DFT results

According to r2SCAN, monoclinic Mg<sub>3</sub>Zn<sub>18</sub>S<sub>9</sub>PTe<sub>11</sub> (space group Cm, monoclinic) has a lattice constant a of 17.99 Å, a lattice constant b of 12.20 Å and a lattice constant c of 10.11 Å. At the PBEsol level, C<sub>Se</sub> (site 3 of 3) in orthorhombic MgCu<sub>2</sub>SiSe<sub>4</sub> (space group Pmn2<sub>1</sub>, orthorhombic) (1 in every 16 substituted) shows a substitution energy of 3.60 eV. According to WC, the trigonal Cs<sub>2</sub>SrMnBr<sub>6</sub>(10-10) surface (space group P-3m1, trigonal) (film 20.0 angstroms in thickness) has an electron affinity of 2.74 eV. At the LDA level, the orthorhombic Pd<sub>3</sub>AuIn(100) surface (space group Cmcm, orthorhombic) (film 9.2 angstroms in thickness) shows a work function of 5.15 eV. According to r2SCAN, CdSnBi2 (space group I-42d) has an energy of formation of 0.05 eV per atom. At the PBEsol+DMFT level, tetragonal YCoSb<sub>2</sub> (space group P4/nmm, tetragonal) shows a largest lasting moment of a d shell in the paramagnet of 0.570 μB and a largest instantaneous moment of a d shell of 1.460 μB. At the PBEsol level, P<sub>O</sub> in tetragonal BaIn<sub>2</sub>O<sub>4</sub> (space group I4<sub>1</sub>/amd, tetragonal) (1 in every 16 substituted) shows a net spin moment of the cell of 0.998 μB and a largest spin moment on one atom of 0.288 μB. At the PET-MAD-S 1.6 (machine-learned potential) level, the (11-20) surface of ZrAgAl (space group P63/mmc) (6.8 Å film) shows a surface energy of 1.61 J/m². At the r2SCAN+rVV10 level, monoclinic La<sub>2</sub>PtSn<sub>2</sub> (space group C2/m, monoclinic) shows a density of states within about 0.2 eV of the Fermi level of 0.547 states/eV per atom. At the HSE06 level, a neutral C interstitial in ZrNb4CrC6 (space group P2/m) (24-atom cell) (remark: not the ground state) shows a density of states within about 0.4 eV of the Fermi level of 0.263 states/eV per atom, a spin polarisation near the Fermi level of 5.48 %, a net spin moment of the cell of 4.47 μB and a largest spin moment on one atom of 2.200 μB. According to r2SCAN, triclinic Tl<sub>2</sub>SiSe<sub>3</sub> (space group P-1, triclinic) has a lattice constant a of 6.983 Å, a lattice constant b of 6.987 Å and a lattice constant c of 8.787 Å. When Tl2SiSe3 (P-1) is measured, a = 6.875, b = 6.866, c = 8.731 Å (X-ray diffraction, on the paper's own axes). At the r2SCAN+D3(BJ) level, a 2D sheet of monoclinic Zr<sub>4</sub>TaS<sub>10</sub> (space group C2/m, monoclinic) (1L nanosheet) shows a density of states within about 0.2 eV of the Fermi level of 0.291 states/eV per atom. At the PET-OMat-S (machine-learned potential) level, tetragonal Rb<sub>2</sub>NiCl<sub>5</sub> (space group I4mm, tetragonal) shows a lowest optical phonon at the zone centre (negative if imaginary) of 40.54 cm⁻¹. At the r2SCAN+rVV10 level, Ti<sub>Sn</sub> in rhombohedral SnSb<sub>2</sub>Te<sub>4</sub> (space group R-3m, rhombohedral) (1 in every 4 substituted) (remark: doubtful: the run may have ended in a false, metastable or unconverged electronic or spin state) shows a computed gap between filled and empty levels of 0.000 eV. According to HSE06, orthorhombic Sc<sub>6</sub>Au<sub>5</sub>Ag (space group Cmmm, orthorhombic) has a computed band gap of 0.00 eV. At the PET-OMat-S (machine-learned potential) level, orthorhombic Co<sub>6</sub>Ga<sub>5</sub>Ge (space group Cmmm, orthorhombic) (remark: without LO-TO splitting) shows a top optical phonon of 255 cm⁻¹. According to HSE06+D3(BJ), a sheet of UB2O6 (space group C2) (3 layers) has an electron affinity of 4.56 eV. According to vdW-DF, monoclinic CaLaCuTe<sub>3</sub> (space group P2<sub>1</sub>/m, monoclinic) (remark: doubtful: it includes the strain energy of another functional's geometry) has an energy of formation of -1.22 eV per atom. At the LDA level, trigonal SrIrRhO<sub>6</sub> (space group P312, trigonal) shows a computed band gap of 0.00 eV. According to PET-MAD-S 1.6 (machine-learned potential), hexagonal FrLuS<sub>2</sub> (space group P6<sub>3</sub>/mmc, hexagonal) has a volume of 28.7 Å³ per atom. At the WC level, a film, in (10-10) orientation, of Pt (around 10 Å in thickness) shows a density of states within about 0.2 eV of the Fermi level of 1.314 states/eV per atom. At the TM level, orthorhombic Sc<sub>2</sub>Si<sub>3</sub> (space group Fdd2, orthorhombic) shows a density of states within about 0.4 eV of the Fermi level of 0.385 states/eV per atom. According to rVV10, Hf4SSeTe6 (space group Pm) has a density of states within about 0.4 eV of the Fermi level of 0.386 states/eV per atom. According to HSE06, neutral V<sub>Cu</sub> (next to 4 Ag and 8 Cu) in tetragonal Ag<sub>2</sub>Cu<sub>3</sub> (space group P4<sub>2</sub>/m, tetragonal) (30-site supercell) has a density of states within about 0.4 eV of the Fermi level of 0.238 states/eV per atom. According to r2SCAN, the (10-10) surface of Sc3Pd2Ni (space group P-3m1) (11.8 Å film) has a work function of 3.32 eV. According to r2SCAN, neutral V<sub>Hg</sub> in tetragonal BeHgGeSe<sub>4</sub> (space group I-4, tetragonal) (35-site supercell) has a net spin moment of the cell of 1.999 μB and a largest spin moment on one atom of 0.207 μB. According to optB88-vdW, AlB2-type VB2 (space group P6/mmm) has a density of states within about 0.4 eV of the Fermi level of 0.400 states/eV per atom. According to r2SCAN, Pb<sub>In</sub> in tetragonal ordered Zr<sub>3</sub>In<sub>0.5</sub>Al<sub>0.5</sub> (space group P4/mmm, tetragonal) (1 in every 4 substituted) has a density of states within about 0.4 eV of the Fermi level of 0.896 states/eV per atom. According to r2SCAN, hexagonal Ir<sub>5</sub>Co (space group P-62m, hexagonal) (remark: not the ground state) has a density of states within about 0.2 eV of the Fermi level of 1.066 states/eV per atom, a spin polarisation near the Fermi level of 7.87 % and a largest spin moment on one atom of 2.029 μB. At the HSE06 level, trigonal CdHg<sub>5</sub>Te<sub>6</sub> (space group P31m, trigonal) shows a computed band gap of 0.19 eV. According to HSE06, neutral V<sub>Ti</sub> (site 1 of 2) in monoclinic Ti<sub>4</sub>TaNb<sub>3</sub>C<sub>8</sub> (space group C2/m, monoclinic) (48-site supercell) has a density of states within about 0.4 eV of the Fermi level of 0.212 states/eV per atom. At the r2SCAN level, a neutral Nb vacancy (next to 7 Nb and 1 Ta) in Ta3Nb8 (space group C2/m) (33-atom cell) shows a mean outward shift of the defect site's first shell of neighbours of -0.105 Å and a largest shift of a host atom of 0.169 Å.